Simulation summary

Within GGA-PBE, B$_{2}$HgO$_{6}$Sr$_{2}$ (R$\bar{3}$m, rhombohedral) is found to have an E$_{form}$ of -2.3 eV per atom.
Within GGA-PBEsol, Si$_{3}$Sr$_{5}$ (I4/mcm, tetragonal) (+0.5% biaxial strain parallel to (001)) is found to have a strain component in the direction normal to (001) of -0.434 %.
BaNiO3-type BaSe$_{3}$Zr was studied in r²SCAN (remark: doubtful: it includes the strain energy of another functional's geometry), where its E$_{form}$ equals -1.9 eV per atom.
HfZrTi2O8 (Pm) (+1.5% uniaxial strain along [010], other dimensions held) was studied in GGA-PBEsol, where its directional harmonic mean hole mass ⟨1/m$_{h}$*⟩⁻¹ equals 2.587 m_0, its energy difference ΔE with respect to the unstrained lattice equals 1.726 meV atom⁻¹ and its uniaxial stress (tension positive) equals 2.042 GPa.
Within GGA-PBE, cubic perovskite SrNbO3 (Pm-3m) (+2.4% biaxial strain in the (001) plane) is found to have an average volume per atom of 14 Å3/atom. When unstrained SrNbO3 (Pnma) is measured, the volume is 13.07 Å³/atom (diffraction).
NaAsF4 (R-3m) was studied in PET-MAD-S 1.6 (machine-learned potential), where its shear modulus (VRH average) equals 19.56 GPa, its E$_{VRH}$ equals 53.42 GPa, its elastic stiffness c11 equals 103.1 GPa, its elastic stiffness c12 equals 71.57 GPa, its elastic stiffness c13 equals 44.85 GPa and its elastic stiffness c33 equals 82.67 GPa.
chalcopyrite CdGeP$_{2}$ (-1.5% uniaxial deformation along [100]) was studied in HSE06@PBE, where its calculated VBM–CBM gap equals 1.6 eV. Measurements on unstrained CdGeP2 (I-42d) find a band gap of 1.8 eV.
WCrSi4 (Cmmm) (-0.8% biaxial strain in the (001) plane) was studied in PET-OMAD-S (machine-learned potential), where its average volume per atom equals 12 Å3/atom.
TiNbCl6 (Fm-3m) was studied in RPBE (remark: without LO-TO splitting), where its highest-frequency Γ mode without LO–TO splitting equals 354 1/cm.
AlO$_{6}$Pb$_{2}$Ta (P4/mmm, tetragonal) (-1% biaxial strain parallel to (001)) was studied in GGA-PBE, where its directional harmonic mean hole mass ⟨1/m$_{h}$*⟩⁻¹ equals 0.531 m_0, its energy difference ΔE with respect to the unstrained lattice equals 2.935 meV atom⁻¹ and its average in-plane stress (σ$_{xx}$ + σ$_{yy}$)/2 (tensile > 0) equals -3.557 GPa.
O$_{2}$SnZn (Pm, monoclinic) (at 8 GPa) was studied in r2SCAN+D3(BJ), where its average volume per atom equals 13 Å3/atom.
MgS$_{2}$SeZn$_{2}$ (P3m1, trigonal) (+3% (0001) biaxial strain, out-of-plane dimension fixed) was studied in GGA-PBE, where its lowest optical phonon frequency at Γ (imaginary shown as negative) equals 53.57 1/cm, its ε$_{∞}$ (isotropic average) equals 5.737 and its directionally averaged long-wavelength refractive index equals 2.395.
InYZn (Imma, orthorhombic) was studied in PET-OMat-S (machine-learned potential), where its shear modulus (VRH average) equals 31.64 GPa and its E$_{VRH}$ equals 80.79 GPa.
Within LAK, Al$_{6}$TaTi$_{2}$ (C222, orthorhombic) (at 10 GPa) is found to have a calculated VBM–CBM gap of 0.0 eV.
Sr2RuNbO6 (I4/m) was studied in SCAN, where its DOS within ~0.2 eV of E$_{F}$ equals 0.312 states/eV per atom, its spin polarization ratio near the Fermi energy equals -99.90 % and its maximum site-projected spin moment equals 0.792 μ_B.
Within GGA-PBE, Co3InSnS2 (R-3m) is found to have a lattice constant a of 5.304 Å, a lattice parameter c of 13.63 Å, a volumetric mass density of 7.120 g/cm3, an average nearest-neighbor distance of 2.317 Å, a distance from sulfur to the closest atom in its first coordination shell of 2.166 Å and a first-shell S bond distance (max.) of 2.166 Å. As measured, it has a = 5.311, c = 13.476 Å (shandite-type, hexagonal setting, powder X-ray diffraction).